* CaSnN2 in I-42d, P substituting for N, 1 in 16: MACE-MPA-0+D3(BJ) (machine-learned potential) energy of substitution 0.37 eV
* hexagonal Fe₆InGaB in P6̄: DFT-LDA ΔHf -0.05 eV/atom
* (110) tetragonal Fe₂CoPd₃ surface in P4/mmm, film 7.5 angstroms in thickness: HSE06 hybrid DFT (remark: doubtful: the cells may be in different spin or electronic states, so their differences needn't come from the stated change) total magnetic moment per atom 1.69 μB per atom
* HfPd4In3 in I4/mmm: GGA-PBEsol minimum optical phonon frequency ω_min at the Γ point (imaginary modes negative) 66.66 1/cm
* BaClBr in Pnma, neutral Cl-on-Br antisite, 24-atom cell: GGA-PBEsol calculated widest band gap in the vicinity of the Fermi level 4.839 eV, calculated HOMO-LUMO energy gap ΔEHL 4.839 eV
* monoclinic Mg₃La₄ in P2/m, neutral La antisite on the Mg site (La(Mg)), Mg-rich environment, 28 atoms per supercell: r2SCAN meta-GGA (remark: doubtful: it includes the strain energy of another functional's geometry) formation enthalpy 0.52 eV
* 2H-tungsten diselenide: r2SCAN+D3(BJ) a-axis length 3.299 Å, lattice parameter c 13.08 Å [expt.: a = 3.282, c = 12.96 Å (2H hexagonal, quoted from earlier work)]
* Ti4Nb2Mo, (001) film, about 12 Å thick ({11-20} on the underlying hexagonal axes): DFT-LDA density of electronic states g(E) within roughly 0.2 eV on either side of the Fermi level 1.451 states/eV per atom
* monoclinic MgScNb₂N₄ in P2/m, C on the N site (C(N)) (next to 2 Mg, 3 Nb and 1 Sc), 1 out of 16: GGA-PBEsol (remark: doubtful: the cells may differ in a second way, such as a distortion that only some of them made, so their differences needn't come from the stated change) density of electronic states g(E) within roughly 0.4 eV on either side of the Fermi level 0.260 states/eV per atom
* (112̄0) trigonal HgAsP surface in P3m1, film 5.2 angstroms in thickness: mBEEF (remark: doubtful: it includes the strain energy of another functional's geometry) surface energy per unit area 0.29 J/m^2
* (110) tetragonal Y₂Sc₃ surface in I4/mmm, film 9.5 angstroms in thickness: GGA-PBEsol surface energy per unit area 1.12 J/m^2
* TiAu2Zn2 in Cmcm, neutral Ti-on-Au antisite (next to 2 Au, 2 Ti and 8 Zn), 30-atom cell, from the pure elements: DFT-LDA (remark: doubtful: it includes the strain energy of another functional's geometry) formation enthalpy 0.85 eV
* monoclinic VTeSe₄ in C2/m: r2SCAN+SOC density of electronic states g(E) within roughly 0.2 eV on either side of the Fermi level 0.247 states/eV per atom, maximum site-projected spin moment 1.612 Bohr magnetons, largest magnitude of the atomic orbital moment μL 0.037 Bohr magnetons
* rhombohedral Sr₂IrZn in R3m, Zr on the Sr site (Zr(Sr)) (site 1 of 2), 1 out of 14: PET-OMat-S (machine-learned potential) energy of substitution 0.38 eV
* tetragonal Ti₂RhPtCu₂Al₂ in P4̄m2, neutral Rh antisite on the Al site (Rh(Al)), 32-atom supercell, referenced to the pure elements: GGA-PBEsol formation enthalpy 1.23 eV
* triclinic Ac₂MnO₂Se₂ in P1̄, neutral Ac vacancy (V(Ac)), 28-site supercell: HSE06 hybrid DFT mean radial shift ⟨Δr⟩ of the defect's first neighbours (negative if inward) 0.265 Å, maximum host-atom displacement 0.402 Å
* (112̄0) hexagonal Zr₂N₂Te surface in P6₃/mmc, film 5.5 angstroms in thickness: r2SCAN meta-GGA ionization potential 5.78 eV
* trigonal Ba₃Zr₂TaO₉ in P3̄m1, neutral O vacancy (V(O)) (next to 2 Zr), 30-atom supercell, referenced to the pure elements: GGA-PBEsol formation enthalpy 6.65 eV
* hexagonal TaIrCo in P6₃/mmc: N12 ΔHf -0.50 eV/atom
* CoPd in P-3m1, (10-10) surface, 6.8 Å film: HSE06 hybrid DFT total magnetic moment per atom 1.16 μB per atom
* rhombohedral MgV₂O₄ in R3m, Al on the Mg site (Al(Mg)) (4-fold site), 1 out of 4: GGA-PBEsol density of electronic states g(E) within roughly 0.4 eV on either side of the Fermi level 0.510 states/eV per atom, spin polarization near the Fermi level 70.21 %, total spin moment per cell 16.91 Bohr magnetons, maximum site-projected spin moment 1.738 Bohr magnetons
* (112̄0) rhombohedral ordered GaP₀.₂As₀.₆Sb₀.₂ surface in R3m, film 6.1 angstroms in thickness: HSE06 hybrid DFT calculated Eg^dir 0.932 eV
* (001) tetragonal CaPd₄P₂ surface in P4₂/mnm, film 9.2 angstroms in thickness: r2SCAN meta-GGA mean distance to the closest neighbouring atom 2.471 Å, film thickness t from the outermost nuclear positions 7.602 Å, minimum nearest-neighbour distance 2.344 Å
* Al5As3Se3 in Pm, neutral As interstitial, 33-atom cell, from the pure elements: rVV10 (remark: doubtful: it includes the strain energy of another functional's geometry) formation enthalpy 2.26 eV
* L12 FePt₃, Sc on the Pt site (Sc(Pt)), doped with 8.33% scandium: HSE06 hybrid DFT (remark: not the ground state) density of electronic states g(E) within roughly 0.4 eV on either side of the Fermi level 0.415 states/eV per atom, spin polarization near the Fermi level -22.63 %, total spin moment per cell 17.33 Bohr magnetons, maximum site-projected spin moment 3.679 Bohr magnetons
* Nb4AsP3 in Pc, neutral P-on-As antisite, 32-atom cell: HSE06 hybrid DFT (remark: doubtful) calculated HOMO-LUMO energy gap ΔEHL 0.321 eV
* MgCN₂ (magnesium cyanamide), (112̄0) thin film, ~8 Å thick, outermost Mg replaced by Zn: GGA-PBEsol mean distance to the closest neighbouring atom 1.443 Å, out-of-plane distance between the outermost atoms 6.556 Å, nearest-neighbour distance from a substitution site to the rest of the slab 1.976 Å
* orthorhombic Ba₂AgZn₃Sb₄ in C222, Ge on the Sb site (Ge(Sb)) (site 1 of 3), 1 out of 12: r2SCAN meta-GGA energy of substitution 0.24 eV
* (001) orthorhombic LaNiAu₂ surface in Cmcm, film 11.2 angstroms in thickness: GGA-PBEsol density of electronic states g(E) within roughly 0.2 eV on either side of the Fermi level 0.449 states/eV per atom
* (010) monoclinic Cd₂HgSeTe₂ surface in Cm, film 6.8 angstroms in thickness: r2SCAN meta-GGA ionization potential 5.46 eV
* cubic Hf₄Co₇Ge₆ in Im3̄m, Cd on the Ge site (Cd(Ge)), 1 out of 12: GGA-PBEsol energy of substitution 1.97 eV
* tetragonal Nb₁₄WZn in P4/mmm, neutral Nb vacancy (V(Nb)) (site 4 of 5), 32-site supercell: r2SCAN meta-GGA mean radial shift ⟨Δr⟩ of the defect's first neighbours (negative if inward) -0.090 Å, maximum host-atom displacement 0.091 Å